First-principles data

crystal; symmetry; case; functional; remark; result; measured
tetragonal Pb4SnGe; P4/mmm; -; r2SCAN; -; volume 32.5 Å³/atom; -
rhombohedral BAlP2; R3m; (11-20) slab, film thickness 7.0 Å; HSE06; -; ionization potential 5.84 eV; -
rhombohedral CdFeCoSb2P6O24; R3; -; PBE; -; "density 3.758 g/cm³; mean distance to the nearest neighbour 1.615 Å; lattice constant a 8.464 Å; lattice constant c 22.23 Å; mean distance from Fe to its 6 nearest neighbours 2.025 Å; mean distance from Co to its 6 nearest neighbours 2.015 Å"; -
VMo3Te8; Pm; -; vdW-DF-cx; doubtful: it includes the strain energy of another functional's geometry; formation energy -0.28 eV/atom; -
zinc-blende magnesium selenide; F-43m; -; r²SCANh; -; "calculated widest gap near the Fermi level 3.905 eV; calculated gap between filled and empty levels 3.905 eV"; band gap 4.05 eV (zinc blende, 300 K)
tetragonal iron monotelluride; -; freestanding sheet, 2-layer; PBE+D3(BJ); -; work function 4.33 eV; FeTe (P4/nmm): work function 4.43 eV (film, 10 layers, (001) face, UPS)
rhombohedral SrCaCl4; R-3m; -; PBE; -; "lattice constant a 4.887 Å; lattice constant c 23.75 Å; density 2.733 g/cm³; mean distance to the nearest neighbour 2.938 Å; mean distance from Cl to its 4 nearest neighbours 2.985 Å"; -
monoclinic Si9C8As; Cm; two dopants in close proximity; PBE; -; interaction energy of the pair (negative for attraction) -0.908 eV; -
monoclinic Hf5NbN6; C2/m; -; PBE; doubtful: it includes the strain energy of another functional's geometry; formation energy -1.78 eV/atom; -
monoclinic ThTe2I2; C2/m; freestanding sheet, 2-layer; HSE06; -; calculated smallest direct gap 1.874 eV; -
Hf2Se3S; -; freestanding sheet; PET-OMAD-S (machine-learned potential); -; energy of mixing from HfS2 and HfSe2 as such sheets -0.543 meV/atom; -
monoclinic cobalt monogermanide; C2/m; (100) slab, film thickness 5.8 Å; optB86b-vdW; -; density of states within about 0.2 eV of the Fermi level 0.885 states/eV per atom; -
hexagonal HfMoN2; P-6m2; hafnium-site niobium, 1 in every 9 substituted; PET-MAD-S 1.6 (machine-learned potential); -; substitution energy 0.45 eV; -
MgZn5O6; P3m1; neutral O vacancy (site 4 of 6), 36-atom cell, from the pure elements; PBE; -; formation energy 3.70 eV; -
hexagonal tungsten phosphide; P-6m2; (11-20) slab, film thickness 6.4 Å; PBEsol; -; surface energy 2.58 J/m2; -
CdZnSe2; R3m; (11-20) surface, 4.2 Å film; HSE06@PBE; -; calculated band gap 2.95 eV; bulk CdZnSe2 (alloy, F-43m): band gap 2.1 eV (experimental value quoted from Adachi's 2009 compilation)
cubic SrCa3F8; Pm-3m; fluorine-site oxygen, x_O = 12.5%; r²SCAN+rVV10; -; "calculated widest gap near the Fermi level 4.252 eV; calculated gap between filled and empty levels 1.545 eV"; -
orthorhombic Si2P2O; Cmc21; -; SevenNet-0 (machine-learned potential); -; "shear modulus (Hill average) 21.10 GPa; Young's modulus (Hill average) 50.78 GPa"; -
orthorhombic disilicon dinitride oxide; Cmc21; (010) slab, film thickness 8.3 Å; PBEsol; -; surface energy 2.19 J/m2; -
monoclinic Ti2V2CN; C2/m; (100) slab, film thickness 6.8 Å; optB88-vdW; -; work function 3.05 eV; -
hexagonal copper monoselenide; P63/mmc; (10-10) slab, film thickness 6.7 Å; LDA; -; density of states within about 0.2 eV of the Fermi level 0.641 states/eV per atom; -
orthorhombic Cd2Zn3Se4Te; Imm2; (100) slab, film thickness 4.2 Å; PBE; -; electron affinity 3.61 eV; -
trigonal Zn3SSe2; P3m1; (11-20) slab, film thickness 8.0 Å; HSE06@PBE; -; calculated smallest direct gap 3.000 eV; -
orthorhombic Fe2CoNi; Pmma; (100) slab, film thickness 3.5 Å; WC; -; "density of states within about 0.2 eV of the Fermi level 1.429 states/eV per atom; spin polarisation near the Fermi level -70.19 %; largest spin moment on one atom 2.849 μB"; -